Simulation summary

Compound	Space group	System	experiment	Theory	Remark	Result
Mg2HfO4	C2/m, no. 12	(010) face, 8.2 Å film	-	HSE06 hybrid DFT	-	ionization potential (IP) 5.31 eV
TiIrPt2	P4/mmm	neutral Ti-on-Pt antisite, 32-atom cell	-	r2SCAN meta-GGA	-	DOS within ~0.4 eV of E_F 0.504 states/eV per atom
RuCo2NiAl4	P4/mmm, no. 123	Mn_{Ru}, 1 in 4	-	r2SCAN meta-GGA	doubtful: the cells may be in different spin or electronic states, so their differences needn't come from the stated change	substitutional energy 0.59 eV
Cd2AlGaAs2S2	Pm, no. 6	-	-	r2SCAN meta-GGA	-	average volume per atom 23.9 Å³/atom
Rh2PdPtO4	P2/m, no. 10	-	-	MACE-MPA-0 (machine-learned potential)	-	average volume per atom 12.5 Å³/atom
CdHg5STe5	Cm, no. 8	Zn_{Hg} (site 5 of 5), 1 in 15	-	HSEsol	-	calculated gap between the highest occupied and lowest unoccupied levels 0.143 eV
BaSr3Cu2Si4O14	Cm, no. 8	-	-	MACE-MPA-0 (machine-learned potential)	-	transverse sound velocity v_t of the polycrystalline aggregate 3.016 km/s; elastic Debye temperature θ_D 409.5 K
CeIrSb	Pnma, no. 62	(010) face, 4.5 Å film	-	r2SCAN meta-GGA	-	mean nearest-neighbour (NN) spacing 2.636 Å; height difference between the highest and lowest nuclei in the film 2.988 Å; shortest interatomic contact 2.628 Å
VSnO2	R-3m, no. 166	(11-20) face, 9.1 Å film	-	r2SCAN meta-GGA	-	work function Φ 3.91 eV
MgRh2PtB	P4/mmm	neutral B vacancy, 30-atom cell	-	GGA-PBEsol	-	DOS within ~0.4 eV of E_F 0.796 states/eV per atom
Hf2Ta2Te3SSe4	Cm	-	-	r²SCAN+D3(BJ)	-	mean nearest-neighbour (NN) distance of sulfur for a coordination number of 3 2.479 Å; mean nearest-neighbour (NN) distance of tellurium for a coordination number of 3 2.824 Å
3R delafossite YCuO2	-	Rh_{Cu}, 1 in 7	-	PBEsol+SOC	doubtful: the moment doesn't fit the electron count, so bands are partly filled on this k-mesh	M_tot per cell 1.895 μ_B; largest local spin magnetic moment μ_spin 1.443 μ_B; largest absolute orbital contribution to an atom's magnetic moment 0.081 μ_B
cubic MgO2	-	-	MgO2 (Pa-3): optical gap 4.41 eV (nanostructure, UV-Vis absorption)	evGW0@r²SCAN	-	calculated largest spacing between adjacent energy levels near the Fermi level 8.563 eV; calculated gap between the highest occupied and lowest unoccupied levels 8.563 eV
InGaSSe	Pmn21	(100) surface, 7.7 Å film	-	DFT-LDA	-	conduction band minimum below the vacuum level 4.70 eV
CoNi2Cu3Al6	Cmmm, no. 65	-	-	GGA-PBEsol	-	DOS within ~0.4 eV of E_F 0.323 states/eV per atom; spin polarization around the Fermi energy -1.32 %; Hill-averaged shear modulus G_H 67.82 GPa; Young's modulus (Voigt–Reuss–Hill average) 177.5 GPa; largest local spin magnetic moment μ_spin 0.115 μ_B; Hill-averaged Poisson ratio 0.309
InGa3Al2As6	P1	-	-	HSE06 hybrid DFT	-	calculated largest spacing between adjacent energy levels near the Fermi level 1.254 eV; calculated gap between the highest occupied and lowest unoccupied levels 1.254 eV
CoCuIn2	P6/mmm, no. 191	Sn_{In} (next to 3 Co, 3 Cu and 3 In), 1 in 18	-	r2SCAN meta-GGA	-	DOS within ~0.4 eV of E_F 0.373 states/eV per atom; spin polarization around the Fermi energy -24.03 %; M_tot per cell 13.15 μ_B; largest local spin magnetic moment μ_spin 1.645 μ_B
Ru2RhPt	P4mm	(110) surface, 3.8 Å film	-	GGA-PBEsol	-	DOS within ~0.2 eV of E_F 1.551 states/eV per atom
Sc4AgCu2Zn	R-3m, no. 166	Cd_{Cu}, 1 in 8	-	r²SCAN+SOC	-	DOS within ~0.4 eV of E_F 0.749 states/eV per atom
Na2ThF6	P-31m, no. 162	neutral V_{F}, 27-atom cell	-	r2SCAN meta-GGA	-	M_tot per cell 1 μ_B; largest local spin magnetic moment μ_spin 0.147 μ_B
Pt4Sn	I4/m	-	-	MS0	doubtful: it includes the strain energy of another functional's geometry	formation energy -0.21 eV per atom
HfSn4S2Se8	P3m1, no. 156	Fe_{Sn} (site 2 of 4), 1 in 12	-	vdW-DF-C09	-	M_tot per cell 1.988 μ_B; largest local spin magnetic moment μ_spin 1.940 μ_B
Pb3S2Se	C2/c, no. 15	As_{Se}, 1 in 6	-	r2SCAN meta-GGA	doubtful	substitutional energy 1.54 eV
CaAgAl6	P4/mmm, no. 123	neutral Al_{Ca}, 32-atom cell	-	GGA-PBEsol	-	DOS within ~0.4 eV of E_F 0.286 states/eV per atom